Crystal; Space group; System; Theory; Remark; Result; expt.
SnPb4S2Se3; #166; (0001)-plane biaxial strain: -1%; CHGNet 0.3.0 (machine-learned potential); -; "E_strain 0.348 meV/atom; half-trace of the in-plane stress tensor (compression negative) -0.194 GPa"; -
ordered K0.6Na0.4Br; #139; with the lattice vectors of K3In2Br5; rSCAN; -; directionally averaged hole effective mass (harmonic mean) 1.724 m₀; -
ordered CdAlSi0.5Ge0.5O4F; #5; -; DFT-HSE06; -; Debye temperature from elastic constants 523.9 K; -
GaTi3C; #221; (001)-plane biaxial strain: -3%; DFT-HSE06; -; volume 13.4 A^3/atom; -
MnMgBa2O6; #225; -; DFT-r2SCAN; -; calculated E_g 0.00 eV; -
Al2Cu2PtIrHf2; #42; -; MS0; -; calculated E_g 0.00 eV; -
rock-salt zinc telluride; -; -; GW (G₀W₀@PBEsol); -; calculated E_g 0.00 eV; ZnTe (F-43m): band gap 2.26 eV (bulk)
Ni4Ir; #139; -; SevenNet-l3i5 (machine-learned potential); -; enthalpy of formation 0.08 eV/atom; -
La2MnFe3As4; P-4m2; -; SevenNet-0 (machine-learned potential); not the ground state; minimum optical phonon frequency ω_min at the Γ point (imaginary modes negative) 49.25 cm^-1; -
Ni2Fe2Co2Pd; Pm; Pm order with 46% unlike pairs; DFT-r2SCAN; doubtful: it includes the strain energy of another functional's geometry; enthalpy of formation 0.04 eV/atom; -
Hf3S5Te; #156; (0001)-plane biaxial strain: +1.2%; r²SCAN+D3(BJ); -; "length of lattice vector a 3.711 Å; unit-cell parameter c 18.04 Å; density 6.355 g/cm^3; average nearest-neighbor distance 2.581 Å; shortest S–X distance (X in the first shell) 2.515 Å; longest S bond length in the first coordination shell 2.558 Å"; -
TiNbZn4; F-43m; -; OFR2; -; density of electronic states g(E) within roughly 0.2 eV on either side of the Fermi level 1.080 states/eV per atom; -
Bi2O3; P-421c; -; SCAN; doubtful; directionally averaged hole effective mass (harmonic mean) 2.263 m₀; -
Y2Cu2Ga; Cmmm; -; BEEF-vdW; -; volume 20.4 A^3/atom; -
YZnSb; P63/mmc; -; r²SCAN+SOC; -; volume 23.1 A^3/atom; -
zinc-blende cadmium telluride; #216; -; DFT (LDA); -; conduction-band effective mass 0.05 m₀; electron mass 0.11 m_e (298 K)
InSeS; #12; -; HSE06+D3; -; calculated E_g 1.37 eV; -
GaRh; #198; (001)-plane biaxial strain: +2%; PET-MAD-S 1.6 (machine-learned potential); -; volume 14.3 A^3/atom; unstrained GaRh (Pm-3m): volume 13.55 Å³/atom (diffraction)
NiPd2Sn2Co3; #115; -; DFT-r2SCAN; -; "density of electronic states g(E) within roughly 0.2 eV on either side of the Fermi level 0.526 states/eV per atom; spin polarisation in the vicinity of the Fermi level -26.97 %; largest atomic spin magnetic moment 1.811 Bohr magnetons"; -
Sn3PtS7Te; R3m; -; DFT-PBEsol; -; enthalpy of formation -0.38 eV/atom; -
Fe3Pt; P4/mmm; -; DFT (LDA); -; net magnetization 2.06 μB/atom; Fe3Pt (Cu3Au type, Pm-3m): saturation moment per atom 2.24 μB (0 K, ordered state)
Mn3Si (trimanganese silicide); #194; 120° magnetic order; DFT (LDA); doubtful: it includes the strain energy of another functional's geometry; relative total energy (ferromagnetic start = 0) -4.726 meV per Mn atom; -
ordered Hf0.25Zr0.75CoPdIn; #215; -; mBEEF; doubtful: it includes the strain energy of another functional's geometry; enthalpy of formation -0.64 eV/atom; -
Al3Ga2PdHg3; #189; -; DFT-HSE06; -; enthalpy of formation -0.08 eV/atom; -
Ni8V; #139; -; rev-vdW-DF2; -; net magnetization 0.12 μB/atom; -
HgSnCd3Se5; #160; -; WC; doubtful: it includes the strain energy of another functional's geometry; enthalpy of formation -0.46 eV/atom; -
CsHBr2; #140; shear strain of +1.5% between the [110] and [001] directions; DFT-PBEsol; doubtful; directionally averaged hole effective mass (harmonic mean) 1.100 m₀; -
Ga6AlP6As; R3m; at 4 GPa; DFT-HSE06; -; volume 19.9 A^3/atom; -
Nb5W4; I4/mmm; -0.5% biaxial strain in the (001) plane; DFT-r2SCAN; -; lattice strain perpendicular to the (001) planes 0.478 %; -
Au3Sr4Sb; #139; (001)-plane biaxial strain: -1%; DFT-PBEsol; -; calculated E_g 0.00 eV; -
SO2 (sulphur dioxide); #41; -; rev-vdW-DF2; -; calculated smallest valence-to-conduction band gap at the same k-point 3.207 eV; -
GaFePdHf; #119; -; DFT-r2SCAN; -; volume 15.1 A^3/atom; -